PW91 gives LiAgTaNbO6 [No. 146] (on the lattice of NaLiTaNbO6) (remark: doubtful) a hole effective mass (harmonic mean over directions) of 1.948 m₀.
PBEsol gives Ta3NbN4O4 [No. 8] (-1% biaxial strain in the (100) plane) a hole effective mass (harmonic mean over directions) of 1.112 m₀.
r2SCAN gives Hg3ZnS3Se [Pm] (remark: doubtful: the gap is so narrow that the bands may be inverted) a hole effective mass (harmonic mean over directions) of 0.096 m₀.
PBEsol predicts that ordered CdS0.75Se0.25 [No. 6] has a hole effective mass (harmonic mean over directions) of 0.274 m₀.
PBEsol gives YScAlN3 [No. 44] a hole effective mass (harmonic mean over directions) of 0.412 m₀.
PBE predicts that SnSi2Ge3 [Cc] has a hole effective mass (harmonic mean over directions) of 0.071 m₀.
vdW-DF-cx gives Ba2SnO4 (dibarium stannate) [No. 62] a hole effective mass (harmonic mean over directions) of 1.372 m₀.
PBE predicts that Li2ZrMoO6 [No. 146] has a hole effective mass (harmonic mean over directions) of 2.115 m₀.
PBEsol gives monoclinic InGaO3 (remark: doubtful) a hole effective mass (harmonic mean over directions) of 1.880 m₀.
revTPSS gives brucite MgH2O2 a hole effective mass (harmonic mean over directions) of 1.239 m₀.
PBEsol predicts that c-zirconium oxide has a hole effective mass (harmonic mean over directions) of 0.698 m₀, a polycrystalline shear modulus in the Voigt-Reuss-Hill approximation of 123.9 GPa, an E_VRH of 320.0 GPa, an elastic stiffness coefficient c11 of 555.5 GPa and an elastic stiffness coefficient c12 of 105.2 GPa. In the lab, it shows a Young's modulus of 200 GPa (cubic, ceramic, 293 K), a C11 of 410 GPa (cubic, single crystal) and a C12 of 110 GPa (cubic, single crystal, Y2O3-stabilised, 4-20 wt% Y2O3). In the lab, ZrO2 (phase not stated) shows a shear modulus of 95 GPa (ceramic, 298 K, dense, CaO-stabilised).
AM05 gives ZrGeSi2O8 [No. 12] (at 8 GPa) a hole effective mass (harmonic mean over directions) of 1.465 m₀.
rev-vdW-DF2 gives ZnSnO2 [No. 99] (remark: doubtful) a hole effective mass (harmonic mean over directions) of 0.862 m₀.
r2SCAN predicts that a sheet of PtTe2 has a hole effective mass (harmonic mean over directions) of 0.460 m₀.
PBE gives CdAlInTe4 [No. 82] a hole effective mass (harmonic mean over directions) of 0.270 m₀.
mBJ predicts that LiZnP [F-43m] (+2% biaxial strain in the (001) plane, other dimensions held) has a hole effective mass (harmonic mean over directions) of 0.306 m₀.
LAK predicts that monoclinic caesium dihydrogen phosphate [No. 11] (+1.12% shear strain between [001] and [010]) (remark: doubtful) has a hole effective mass (harmonic mean over directions) of 5.435 m₀.
PBE gives ScGaMgO4 [R3m] (+3% biaxial strain in the (10-10) plane) (remark: doubtful) a hole effective mass (harmonic mean over directions) of 1.494 m₀.
PBEsol predicts that Ba2CaCl6 [No. 139] has a hole effective mass (harmonic mean over directions) of 2.011 m₀.
PBE gives ramsdellite manganese(IV) oxide (+3% biaxial strain in the (001) plane) a hole effective mass (harmonic mean over directions) of 2.025 m₀, a largest atomic spin magnetic moment of 2.646 Bohr magnetons, an elastic strain energy of 17.43 meV/atom and an average of the two in-plane principal stresses (tension taken as positive) of 9.287 GPa. As measured, unstrained MnO2 (rutile, P42/mnm) has an ordered moment of 2.34 μB (for Mn, neutron scattering).
PBE+D3(BJ) gives CdHgPCl [No. 25] (+1.2% biaxial strain in the (010) plane) (remark: doubtful) a hole effective mass (harmonic mean over directions) of 0.485 m₀.
PBEsol predicts that Li2TaNbO6 [No. 146] (+1.6% uniaxial strain along [0001]) has a hole effective mass (harmonic mean over directions) of 1.786 m₀.
PBE predicts that TiO2 (titanium(IV) oxide) [No. 180] (remark: doubtful) has a hole effective mass (harmonic mean over directions) of 1.657 m₀. In experiments on TiO2 (anatase, I41/amd), the hole mass is 0.8 m_e (298 K).
PBEsol predicts that In3GaTe4 [I422] (+3% biaxial strain in the (001) plane) (remark: doubtful: the gap is so narrow that the bands may be inverted) has a hole effective mass (harmonic mean over directions) of 0.396 m₀.